Calculated properties

compound  symmetry  system  theory  remark  calculated E<sub>g</sub> [eV]  expt.
rhombohedral Ta<sub>2</sub>NbN<sub>3</sub>  R32, rhombohedral  -  DFT-r2SCAN  -  0.00  -
hexagonal KZnSb  P-6m2, hexagonal  biaxial ε<sub>∥</sub> = +1.5%, (0001) plane  GW (G0W0@PBE)  -  0.96  -
cubic strontium difluoride  Fm-3m, cubic  biaxial ε<sub>∥</sub> = -1.2%, (001) plane  DFT-r2SCAN  -  7.68  -
AlBP2  P3m1  +3% uniaxial strain along [1-100], other dimensions held  DFT-HSE06  -  1.05  -
tetragonal lead titanium oxide  P4mm, tetragonal  biaxial ε<sub>∥</sub> = +3%, (001) plane  r²SCAN0  -  3.89  -
cubic ordered Mg<sub>0.75</sub>Hg<sub>0.25</sub>Se  P-43m, cubic  -  DFT (LDA)  -  1.38  -
antifluorite disodium selenide  Fm-3m, cubic  -  GW (G0W0@PBEsol)  -  3.66  -
cubic CdPb<sub>3</sub>  Pm-3m, cubic  -  WC  -  0.00  -
trigonal YAlN<sub>2</sub>  P3m1, trigonal  under biaxial strain of +2% in the (0001) plane, other dimensions fixed  HSE06@PBE  -  2.80  -
half-Heusler YNiBi  -  -  DFT-HSE06  -  0.34  -
Bi2O2Se  I4/mmm  +2.25% biaxial strain in the (001) plane  DFT-PBE  -  0.24  -
antiperovskite Ca<sub>3</sub>NSb  -  -  DFT-HSE06  -  1.11  -
zinc-blende boron monophosphide  -  -  PBE+D3(BJ)  -  1.26  band gap 1.97 eV (zinc blende, single crystal, 298 K, indirect, electroluminescence)
rhombohedral germanium monotelluride  -  uniaxially strained by -3% along [1-100]  SCAN  doubtful: the gap is so narrow that the bands may be crossed or inverted  0.10  unstrained GeTe (distorted rock salt, R3m): band gap 0.6 eV
MAX-phase Ti<sub>2</sub>AlN  -  under biaxial strain of -3% in the (0001) plane, other dimensions fixed  BLYP  -  0.00  unstrained Ti2AlN (MAX phase, P63/mmc): band gap 0 eV (a metal, no gap)
trigonal HfSiC<sub>2</sub>  P3m1, trigonal  P = 2 GPa  GLLB-SC  -  2.35  -